Calculated properties

DFT-r2SCAN run on CaGeN2 in I-42d finished: heat of formation = -0.80 eV atom⁻¹
r2SCAN+rVV10 run on Sn₅Se₄ in P2₁/c finished: heat of formation = -0.33 eV atom⁻¹
DFT-HSE06 run on GeCl in R3̄m finished: heat of formation = -0.60 eV atom⁻¹
r2SCAN+U run on Ca2V3O8 in C2/m finished: heat of formation = -2.84 eV atom⁻¹
DFT-HSE06 run on Ca₃Ga₂Ge₂SiO₁₂ in I4₁/acd finished: heat of formation = -2.47 eV atom⁻¹
DFT-r2SCAN run on Ir2TiAl in I4/mmm finished: heat of formation = -1.08 eV atom⁻¹
DFT-r2SCAN run on Rb₂PdTe₂ in Immm finished: heat of formation = -0.95 eV atom⁻¹
DFT-r2SCAN run on YGa in Cmcm finished: heat of formation = -0.77 eV atom⁻¹; vs measured: formation enthalpy = -140 kJ/mol (powder, high-temperature direct synthesis calorimetry)
DFT-HSE06 run on NaZn₂InTe₄ in I4̄2m finished: heat of formation = -0.63 eV atom⁻¹
DFT-r2SCAN run on Cu₃BS₄ in I4̄2m finished: heat of formation = -0.41 eV atom⁻¹
DFT-r2SCAN run on rhombohedral La2NiMnO6 in R-3 finished: heat of formation = -2.84 eV atom⁻¹
r2SCAN+rVV10 run on SrSn₃Se₄ in Pm finished: heat of formation = -0.93 eV atom⁻¹
DFT-r2SCAN run on Sc₃AuO in I4/mcm finished: heat of formation = -1.79 eV atom⁻¹
DFT-r2SCAN run on LuZnSn in P63mc finished: heat of formation = -0.47 eV atom⁻¹
DFT-r2SCAN run on GdVO4 in I41/amd finished: heat of formation = -3.25 eV atom⁻¹
r2SCANh run on gallium antimonate (GaSbO₄) in Cmmm finished: heat of formation = -1.80 eV atom⁻¹
r2SCAN+rVV10 run on K₂AgTaS₄ in Fddd finished: heat of formation = -1.18 eV atom⁻¹
DFT-r2SCAN run on manganese gallate (MnGa₂O₄) in Imma finished: heat of formation = -2.01 eV atom⁻¹
r2SCAN+U run on sodium iron trifluoride (NaFeF₃) in Pnma finished: heat of formation = -2.72 eV atom⁻¹
r2SCAN+rVV10 run on Ca₃Al₂P₄ in C2/c finished: heat of formation = -1.19 eV atom⁻¹
DFT-r2SCAN run on NiZnGa in P6₃/mmc finished: heat of formation = -0.20 eV atom⁻¹
DFT-PBEsol run on BaBe₁₃ in Fm3̄c finished: heat of formation = 0.03 eV atom⁻¹
DFT-r2SCAN run on WCoB in Pnma finished: heat of formation = -0.37 eV atom⁻¹
HSEsol run on SmBi2TiNbO9 in P21 finished: heat of formation = -2.58 eV atom⁻¹
DFT-r2SCAN run on VAlB in Cmcm finished: heat of formation = -0.58 eV atom⁻¹
DFT-HSE06 run on Ho2C2Te in C2/m finished: heat of formation = -0.84 eV atom⁻¹
DFT-r2SCAN run on AgZnGaTe₃ in Cm finished: heat of formation = -0.40 eV atom⁻¹
r2SCAN+D4 run on titanium(III) oxyfluoride (TiOF) in P4/mmm finished: heat of formation = -3.42 eV atom⁻¹
DFT-r2SCAN run on Y₂ZnO₂ in I4/mmm finished: heat of formation = -2.57 eV atom⁻¹
r2SCANh run on BeHgGe2As4 in I-4 finished: heat of formation = -0.10 eV atom⁻¹
r2SCAN+U run on Li₃NiFe₄O₈ in C2/m finished: heat of formation = -1.77 eV atom⁻¹
DFT-r2SCAN run on SrSc2Se4 in Fd-3m finished: heat of formation = -1.96 eV atom⁻¹